Calculated properties

anhydrite (CaSO4), +0.8% uniaxial strain along [100] by DFT (LDA) => volume 12.3 Å³/atom; vs measured: unstrained CaSO4 (Cmcm): volume 12.76 Å³/atom (diffraction)
TaNbO5 in P2/m by optB88-vdW (remark: doubtful) => mean electron effective mass 1.47 m_e